First-principles data

r²SCAN+U predicts that tetragonal Na2O5SiV (#129) has a maximum on-site magnetic moment of 0.72 μB, a saturation magnetic polarisation J_s of 0.00 T and an energy gain of the FM state over the most stable alternative spin configuration of -1 meV per magnetic atom. r²SCAN+U gives Cs3Co2O5 (P1) a maximum on-site magnetic moment of 2.89 μB, a saturation magnetic polarisation J_s of 0.06 T and an energy gain of the FM state over the most stable alternative spin configuration of -242 meV per magnetic atom. DFT (r2SCAN) gives EuSb2O4I (P4/mmm) (remark: the magnetic order is undecided) a maximum on-site magnetic moment of 6.06 μB, a saturation magnetic polarisation J_s of 0.00 T, an absolute DOS spin polarization at E_F of 0.0 % and an energy gain of the FM state over the most stable alternative spin configuration of -2 meV per magnetic atom. DFT (PBE) gives orthorhombic CoGe2Mn (#31) a maximum on-site magnetic moment of 2.44 μB, a saturation magnetic polarisation J_s of 0.57 T, an absolute DOS spin polarization at E_F of 51 % and an energy gain of the FM state over the most stable alternative spin configuration of 51 meV per magnetic atom. DFT (PBE) predicts that tetragonal Cr2GePt (#123) has a maximum on-site magnetic moment of 2.73 μB, a saturation magnetic polarisation J_s of 0.00 T, an absolute DOS spin polarization at E_F of 0.0 % and an energy gain of the FM state over the most stable alternative spin configuration of -340 meV per magnetic atom. DFT (r2SCAN) predicts that cubic AgF6FeK2 (#225) has a maximum on-site magnetic moment of 3.98 μB, a saturation magnetic polarisation J_s of 0.00 T and an energy gain of the FM state over the most stable alternative spin configuration of -10 meV per magnetic atom. DFT (r2SCAN) gives tetragonal NaNi2Se2 (#139) (remark: the magnetic order is undecided) a maximum on-site magnetic moment of 0.88 μB, a saturation magnetic polarisation J_s of 0.27 T, an absolute DOS spin polarization at E_F of 3 % and an energy gain of the FM state over the most stable alternative spin configuration of 0.0 meV per magnetic atom. r²SCAN+U predicts that K2NiF4-type CoO4Sr2 (remark: the magnetic order is undecided) has a maximum on-site magnetic moment of 2.51 μB, a saturation magnetic polarisation J_s of 0.38 T, an absolute DOS spin polarization at E_F of 100 % and an energy gain of the FM state over the most stable alternative spin configuration of 2 meV per magnetic atom. DFT (r2SCAN) predicts that cubic Gd4Pb6Rh7 (#229) has a maximum on-site magnetic moment of 7.08 μB, a saturation magnetic polarisation J_s of 0.95 T, an absolute DOS spin polarization at E_F of 20 % and an energy gain of the FM state over the most stable alternative spin configuration of 1 meV per magnetic atom. Experiment gives BaMoO8P2 (C2/m) an ordered moment of 1.42 μB (monoclinic yavapaiite-type, for Mo, 1.5 K, neutron powder diffraction). DFT (r2SCAN) predicts that yavapaiite-type BaMoO8P2 has a maximum on-site magnetic moment of 1.06 μB, a saturation magnetic polarisation J_s of 0.00 T and an energy gain of the FM state over the most stable alternative spin configuration of -5 meV per magnetic atom. DFT (r2SCAN) predicts that LaMnSnO (P4/nmm) has a maximum on-site magnetic moment of 4.01 μB, a saturation magnetic polarisation J_s of 0.00 T, an absolute DOS spin polarization at E_F of 0.0 % and an energy gain of the FM state over the most stable alternative spin configuration of -50.5 meV per magnetic atom. DFT (r2SCAN) predicts that hexagonal CrIr2Re2 (#194) has a maximum on-site magnetic moment of 2.64 μB, a saturation magnetic polarisation J_s of 0.00 T, an absolute DOS spin polarization at E_F of 0.0 % and an energy gain of the FM state over the most stable alternative spin configuration of -262 meV per magnetic atom. DFT (r2SCAN) predicts that cubic AlFe2Te4 (#227) has a maximum on-site magnetic moment of 3.25 μB, a saturation magnetic polarisation J_s of 0.44 T, an absolute DOS spin polarization at E_F of 77 % and an energy gain of the FM state over the most stable alternative spin configuration of 11 meV per magnetic atom. DFT (r2SCAN) predicts that MgCo2Ni2Ga3 (P4/mmm) has a maximum on-site magnetic moment of 0.64 μB, a saturation magnetic polarisation J_s of 0.00 T, an absolute DOS spin polarization at E_F of 0.0 % and an energy gain of the FM state over the most stable alternative spin configuration of -21 meV per magnetic atom. DFT (r2SCAN) gives MoMn2FeB4 (Pm) a maximum on-site magnetic moment of 2.62 μB, a saturation magnetic polarisation J_s of 1.18 T, an absolute DOS spin polarization at E_F of 16 % and an energy gain of the FM state over the most stable alternative spin configuration of 51.7 meV per magnetic atom. r²SCAN+U predicts that rhombohedral Fe2NiO6Tc (#146) has a maximum on-site magnetic moment of 3.88 μB, a saturation magnetic polarisation J_s of 0.56 T and an energy gain of the FM state over the most stable alternative spin configuration of -208 meV per magnetic atom.